| Crystal | Space group | experiment | Method | Mean atomic volume [A^3/atom] |
|---|---|---|---|---|
| β-gallium(II) sulfide | - | volume = 21.57 Å³/atom (diffraction) | vdW-DF3-opt2 | 22 |
| Hf₂Rh₅Sn | Pbam | - | DFT (r2SCAN) | 16 |
| NiPdAs | P-62m | - | DFT (r2SCAN) | 14 |
| Sr2ZnP2 | Cmc21 | - | r²SCAN+rVV10 | 25 |
| Zr₅NiSb₉ | P4/n | - | DFT (r2SCAN) | 23 |
| HgIn₄P₄S | R3m | - | DFT (r2SCAN) | 26 |
| Fe₆Ga₂B | Fm3̄m | - | DFT (r2SCAN) | 12 |
| CuAl2-type iron distannide | - | volume = 18.92 Å³/atom (295 K, diffraction) | DFT (PBEsol) | 18 |
| Al₇RuW₁₂O₄₈ | P1 | - | DFT (r2SCAN) | 16 |
| RbIn | R-3m | - | DFT (r2SCAN) | 56 |
| Sc₁₀Sb₃Te₃ | P2₁/m | - | r²SCAN+rVV10 | 23 |
| CsCl-type FeCo | - | volume = 11.66 Å³/atom (diffraction) | DFT (r2SCAN) | 11 |
| MgZnSe₂ | R3m | - | hybrid DFT (HSE06) | 25 |
| AgBiTe | C2/m | - | r²SCAN+rVV10 | 32 |
| LaPt₂B | P6₂22 | volume = 17.38 Å³/atom (diffraction) | DFT (r2SCAN) | 18 |
| PdZn₈In₇P₈S₈ | R3m | - | B3LYP | 24 |
| Ag₂GeTeS₂ | Cc | - | DFT (r2SCAN) | 24 |
| ThNi₂In | Pmma | - | DFT (r2SCAN) | 19 |
| AgW₇Se₁₆ | Cm | - | r²SCAN+rVV10 | 21 |
| Ge₄Se₉ | Pca2₁ | volume = 28.94 Å³/atom (291 K, diffraction) | HSE06+D3 | 27 |
| Zr6ZnN | P-1 | - | DFT (r2SCAN) | 20 |
| Ta4Ni2C | Fd-3m | - | DFT (r2SCAN) | 14 |
| LaPr7Ni8Bi8 | F-43m | - | hybrid DFT (HSE06) | 24 |
| Cd2PbAs4 | Pnma | - | DFT (r2SCAN) | 27 |